Simulation summary

WMo2 (P-1) by r2SCAN+SOC -> atomic volume 16 Å3/atom
tetragonal RuCrVTa (P4mm, #99) by MACE-MPA-0 (machine-learned potential) -> C44 86.66 GPa, Voigt-Reuss-Hill Poisson ratio ν_VRH 0.314, longitudinal wave speed c_L in a polycrystal 5.918 km/s, polycrystalline transverse sound velocity 3.081 km/s, elastic Debye temperature θ_D 424.0 K
monoclinic AuAgSr2PSb (Cm, #8) by PET-OMAD-S (machine-learned potential) -> G_H 32.78 GPa, Hill Young's modulus E_H 82.24 GPa, highest zone-center phonon frequency of the computed cell 245.8 cm^-1, Sr2Ag2PSb–Sr2Au2PSb mixing energy (P-6m2 endmembers as reference) 1.595 meV atom⁻¹, Voigt-Reuss-Hill Poisson ratio ν_VRH 0.254, longitudinal wave speed c_L in a polycrystal 3.775 km/s
rock-salt zinc oxide, [110]–[001] shear strain: +3.6% by r2SCAN -> strain energy 3.612 meV atom⁻¹, shear component of the stress tensor 3.313 GPa
orthorhombic ordered Ga0.25Al0.75N (Amm2, #38), -1% (001) biaxial strain by r2SCAN (remark: without LO-TO splitting) -> ω_max(Γ) 749 cm^-1
rhombohedral NiGeSb (R-3m, #166) by SCAN (remark: doubtful: it includes the strain energy of another functional's geometry) -> formation energy from the elements -0.2 eV atom⁻¹
orthorhombic Ni2Sc2Si (Immm, #71), -2.25% (001) biaxial strain by SevenNet-l3i5 (machine-learned potential) -> atomic volume 15 Å3/atom
monoclinic HfNi (P21/m, #11) by HSE06 -> atomic volume 16 Å3/atom
tetragonal ordered GaAs0.5P0.25Sb0.25 (I-4, #82) by BEEF-vdW -> formation energy from the elements -0.3 eV atom⁻¹
rhombohedral ordered BaS0.5Te0.5 (R3m, #160) by DD-r2SCANH -> calculated VBM–CBM gap 3.9 eV
WN (P63mc) by PBEsol -> bulk resistivity × MFP, basal plane 9.554 10⁻¹⁶ Ω m², out-of-plane (c-axis) ρλ product 5.760 10⁻¹⁶ Ω m², ΔE relative to Cm 305.4 meV atom⁻¹
monoclinic MgSF (C2/m, #12) by mTASK -> calculated smallest valence-to-conduction band gap at the same k-point 1.410 eV
Ge2TeSe4S2 (C2) by rVV10 -> minimum optical phonon frequency ω_min at the Γ point (imaginary modes negative) 56.71 cm^-1
tetragonal BiKF4 (P4/mmm, #123) by PBEsol -> compression modulus 61 GPa
monoclinic Ni2FeSe4 (C2/m, #12) by optB86b-vdW -> near-Fermi-level density of states (DOS, window half-width ≈ 0.2 eV) 0.763 states/eV per atom, spin polarization near E_F -21.18 %, max. atomic spin moment m_s 2.384 μ_B
PdSnSb (F-43m), on the lattice of NiSnSb by WC -> near-Fermi-level density of states (DOS, window half-width ≈ 0.2 eV) 0.559 states/eV per atom, Fermi velocity averaged over the Fermi surface 7.397 10⁵ m/s
rhombohedral cadmium selenide (CdSe) (R3m, #160), -3% uniaxial deformation along [1-100] by Stillinger-Weber (force field) -> atomic volume 27 Å3/atom [measured: unstrained CdSe (P63mc): volume = 28.05 Å³/atom (diffraction)]
LaScCu2O2Te2 (P4mm) by DD-RSH-CAM -> calculated smallest valence-to-conduction band gap at the same k-point 2.110 eV
tetragonal SnPb4S3Se2 (I4mm, #107) by LDA -> atomic volume 25 Å3/atom
CdZn3Te4 (R3m), +4.5% uniaxial strain along [11-20] by bond-order (force field) -> strain energy 7.505 meV atom⁻¹, σ_uniaxial (tensile > 0) 1.963 GPa
tetragonal AlHf2 (I4/mcm, #140) by HSE06 -> near-Fermi-level density of states (DOS, window half-width ≈ 0.4 eV) 0.748 states/eV per atom
cubic CoCaNaH6 (F-43m, #216) by r2SCAN -> ε_s 8
rhombohedral RbBrF2 (R-3m, #166) by PBEsol -> hole conductivity effective mass (directional harmonic mean) 2.726 m_e, C11 20.75 GPa, C12 11.39 GPa, C13 12.81 GPa, C33 22.63 GPa
monoclinic GaAl2In3N6 (C2/m, #12) by r2SCAN -> atomic volume 11 Å3/atom
trigonal Ti2HfC3 (P3m1, #156) by MACE-MPA-0 (machine-learned potential) (remark: doubtful) -> G_H 101.2 GPa, Hill Young's modulus E_H 264.4 GPa, Voigt-Reuss-Hill Poisson ratio ν_VRH 0.306
rhombohedral TlRbS (R3m, #160) by PBEsol -> formation energy from the elements -0.7 eV atom⁻¹
cubic ordered Ba0.75Ca0.25 (Fm-3m, #225) by PBEsol -> electron-phonon coupling parameter 0.521, mean free path of electrons at room temperature 3.630 nm
CuAu-I-type MnPt, +1.6% uniaxial deformation along [001] by r2SCAN (remark: doubtful: the run may have ended in a false, metastable or unconverged electronic or spin state) -> lattice parameter a 2.823 angstrom, length of lattice vector c 3.719 angstrom [measured: unstrained MnPt (L1_0, P4/mmm): a = 2.83, c = 3.665 Å (primitive tetragonal cell)]
In2AlBSb4 (Amm2) by PBEsol -> near-Fermi-level density of states (DOS, window half-width ≈ 0.2 eV) 0.066 states/eV per atom, G_H 25.89 GPa, Hill Young's modulus E_H 66.78 GPa, Voigt-Reuss-Hill Poisson ratio ν_VRH 0.290, Vickers hardness predicted by an empirical model 3.909 GPa, longitudinal wave speed c_L in a polycrystal 3.993 km/s
monoclinic CoC2N2S2 (C2/m, #12), under 2 GPa pressure by r2SCAN+rVV10 -> atomic volume 15 Å3/atom [measured: CoC2N2S2 (C2/m) at ambient pressure: volume = 16.55 Å³/atom (2 K, diffraction)]
YSc3In4 (I4/mmm) by r2SCAN (remark: without LO-TO splitting) -> ω_max(Γ) 236 cm^-1
monoclinic Zn2CdTe3 (Cc, #9), -0.75% (001) biaxial strain by SevenNet-l3i5+D3(BJ) (machine-learned potential) -> atomic volume 30 Å3/atom